First-principles data

compound, symmetry, system, theory, aqueous decomposition free energy ΔG_pbx at 0.3 V and pH 1 [eV atom⁻¹], "dissolved plus gaseous atom fraction on an O- and H-free basis (pH = 1, E = 0.3 V) [%]", "V(O-containing solid products)/V(parent) at pH 1, E = 0.3 V"
TiTa2C3, Immm, pH: 1, "a Pourbaix diagram (r²SCAN, with tabulated energies of ions and oxides)", 2.15, 67, 1.3